TiTa8AlC6 in P-6m2, hexagonal, +1.2% biaxial strain in the (0001) plane / MACE-MPA-0 (machine-learned potential) / energy difference ΔE with respect to the unstrained lattice 5.692 meV per atom / mean biaxial stress (tension positive) 5.784 GPa
ZnCdSeTe in P3m1, trigonal, -1% biaxial strain in the (11-20) plane / PBE0@PBE / theoretical direct gap Eg,dir 1.628 eV
Sr2FeCoO6 in P4/mmm, tetragonal / PBE / density of states N(E) averaged over approximately EF ± 0.2 eV 0.346 states/eV per atom / near-EF spin polarization -54.05 % / largest local magnetic moment (spin contribution) 2.708 μ_B
ordered Sn0.5Si0.5Se2 in C2, monoclinic, +0.5% biaxial strain in the (001) plane / PBEsol / volume 30.8 Å3/atom
MnCo2NiB2 in Cm, monoclinic / PBEsol / lattice constant a 6.895 Å / b 4.141 Å / cell length c 4.962 Å / density 8.220 g/cm^3 / ⟨dNN⟩ 2.094 Å / lattice angle β of the conventional cell 133.8 degrees
MgCdZn2O4 in Ima2, orthorhombic / SevenNet-0 (machine-learned potential) / G_VRH 28.83 GPa / E_Hill 79.35 GPa / largest normal-mode wavenumber at the simulation cell's Brillouin-zone center 561.6 cm^-1 / relative energy vs. Pm ordering 1.961 meV per atom
CoAu2CdZn4 in R-3m, rhombohedral / MACE-MPA-0 (machine-learned potential) / lowest q = 0 optical phonon frequency ν_opt (minus sign if imaginary) 39.93 cm^-1
GeHf5N8 in I-4, tetragonal / PBE / volume 13.3 Å3/atom
PbAl2SnO6 in P-3m1 / PBE+D3(BJ) / density of states N(E) averaged over approximately EF ± 0.2 eV 0.112 states/eV per atom
B2 rubidium chloride, -2.4% biaxial strain in the (110) plane / PBEsol / lowest q = 0 optical phonon frequency ν_opt (minus sign if imaginary) 96.12 cm^-1 / average high-frequency dielectric constant 2.797 / mean long-wavelength refractive index 1.672; vs observed: unstrained RbCl (Fm-3m): electronic permittivity 2.2 (square of refractive index); unstrained RbCl (rocksalt, Fm-3m): refractive index 1.49 (single crystal)
SrAl2HfO6 in R32, rhombohedral, at 8 GPa / PBEsol / me* 0.71 m0
lead(II) titanate in Amm2, orthorhombic / GW (G₀W₀@PBE) / theoretical direct gap Eg,dir 4.328 eV
WCr3O8 in Pm, monoclinic / r²SCAN+rVV10 (remark: doubtful: it includes the strain energy of another functional's geometry) / formation energy -2.22 eV atom⁻¹
SrCa2F6 in I4/mmm, tetragonal, +2% biaxial strain in the (001) plane, other dimensions held / PBE / lowest q = 0 optical phonon frequency ν_opt (minus sign if imaginary) 80.91 cm^-1 / average high-frequency dielectric constant 2.228 / mean long-wavelength refractive index 1.493 / optical anisotropy Δn (ne − no) -0.005
GaInY2As4 in P4/mmm, tetragonal / r2SCAN / volume 23.6 Å3/atom
LiHNb2O6 in R3, rhombohedral, at 3 GPa / PBEsol (remark: doubtful) / me* 1.54 m0
KTiPI in R3m / MACE-MPA-0 (machine-learned potential) / stiffness matrix element C44 13.66 GPa / polycrystalline Poisson's ratio ν (Hill average) 0.290 / longitudinal sound speed in the polycrystalline material 4.030 km s⁻¹ / polycrystalline shear wave velocity 2.192 km s⁻¹ / Debye characteristic temperature from elastic data 241.1 K
Sn6Pb2SSe5Te2 in Pm, monoclinic / PBEsol / directional harmonic mean hole mass ⟨1/mh*⟩⁻¹ 0.237 m0
ordered Ta0.5Nb0.5P in Imm2, orthorhombic, +2% biaxial strain in the (100) plane / PBEsol / volume 15.9 Å3/atom
barium aluminum tantalate in Fm-3m, cubic, started as C2/m / PBEsol / volume 12.5 Å3/atom
HgCd3Zn3Se7 in R3m, rhombohedral / SCAN / theoretical direct gap Eg,dir 0.507 eV
PbSrCrBiSe6 in F-43m, cubic, on the lattice of BaSrCrBiSe6 / WC / density of states N(E) averaged over approximately EF ± 0.2 eV 0.774 states/eV per atom / near-EF spin polarization 36.67 % / largest local magnetic moment (spin contribution) 2.652 μ_B
InAlPSb in Pmm2, orthorhombic, +1.5% biaxial strain in the (010) plane / HSE06 / theoretical bandgap 0.85 eV
Ti4NiCu3Al4 in Pm, monoclinic / PET-OMat-S (machine-learned potential) / formation energy -0.35 eV atom⁻¹
hexagonal lanthanum oxysulphide, +2.4% biaxial strain in the (11-20) plane / PBEsol (remark: without LO-TO splitting) / highest-frequency Γ mode without LO–TO splitting 389 cm^-1
Ga6AlP3As4 in R3m, rhombohedral, +3% uniaxial strain along [11-20] / AM05 / theoretical direct gap Eg,dir 0.776 eV
Ba3HfTi2O9 in Pmm2, orthorhombic, -0.8% uniaxial strain along [010] / r2SCAN / energy difference ΔE with respect to the unstrained lattice 0.786 meV per atom / uniaxial stress (tension positive) -2.139 GPa
ordered MoSe1.5S0.5, two-dimensional structure / HSE06@PBE (remark: doubtful) / IP 5.71 eV
Re3As2S3 in P-62m, hexagonal, on the lattice of Re3P2S3 / PBEsol / ⟨dNN⟩ 2.394 Å / mean bond length between the As site and its 14 nearest neighbours 2.762 Å
HfTiVN3 in P3m1, trigonal, +0.8% biaxial strain in the (10-10) plane / r2SCAN / density of states N(E) averaged over approximately EF ± 0.2 eV 0.484 states/eV per atom / energy difference ΔE with respect to the unstrained lattice 2.021 meV per atom / mean biaxial stress (tension positive) 4.412 GPa
ordered Cd0.5Zn0.5S in R3m, rhombohedral, -2.4% uniaxial strain along [0001] / r2SCAN / directional harmonic mean hole mass ⟨1/mh*⟩⁻¹ 0.394 m0 / energy difference ΔE with respect to the unstrained lattice 4.093 meV per atom / uniaxial stress (tension positive) -2.240 GPa
nickel(II) niobate in P42/mnm, tetragonal / PBEsol / volume 11.1 Å3/atom; vs observed: NiNb2O6 (Pbcn): volume 11.16 Å³/atom (diffraction)